Computed values

Fe3Co (P4/mmm); r²SCAN; net moment 2.47 μB/atom; vs experimental value: Fe0.75Co0.25 (alloy, Im-3m): saturation moment per atom = 2.45 μB (magnetization)
delafossite copper indium oxide (R-3m); GGA-PBE; net moment 0.00 μB/atom
KNa2Cu3As2 (R-3m); GGA-PBE; net moment 0.00 μB/atom
CoReO4 (C2/m); r2SCAN+U+rVV10; net moment 0.00 μB/atom
K2As3 (Fmmm); GGA-PBE; net moment 0.00 μB/atom
OsO2 (osmium(IV) oxide) (Pmn21); r²SCAN; net moment 0.00 μB/atom
ZrB6 (Pm-3m); GGA-PBE; net moment 0.00 μB/atom
CaIrIn2 (Cmcm); r²SCAN; net moment 0.00 μB/atom
Li4SnS4 (lithium orthothiostannate) (I-42m); r2SCAN+rVV10; net moment 0.00 μB/atom
CsSrLaWO6 (F-43m); r²SCAN; net moment 0.00 μB/atom
V3GeH2 (Ama2); r²SCAN; net moment 0.00 μB/atom
V2MoO6 (C2/m); r2SCAN+U; net moment 0.44 μB/atom
K3Cu3MnF12 (C2/c); HSE; net moment 0.00 μB/atom
Ag2BaGeSe4 (I222); r2SCAN+rVV10; net moment 0.00 μB/atom
La2PtSi2 (Immm); r²SCAN; net moment 0.00 μB/atom
BiIrS3 (Pnma); r2SCAN+D4; net moment 0.00 μB/atom
ZrWO4F2 (P1); r²SCAN; net moment 0.00 μB/atom
Ag3Au5S4 (P1); r2SCAN+rVV10; net moment 0.00 μB/atom
ThPt3B (P4mm); r²SCAN; net moment 0.00 μB/atom
RuRh4Ga2As (Pbam); r²SCAN; net moment 0.00 μB/atom
Sr2CoMnO5 (Ima2); r²SCAN; net moment 0.00 μB/atom
YbNi4In (F-43m); r²SCAN; net moment 0.13 μB/atom
Pd2TlSb (P-6m2); LDA; net moment 0.00 μB/atom
Rb4Li2Pr4Bi5 (P-3m1); r²SCAN (remark: 4f moments left out); net moment 0.04 μB/atom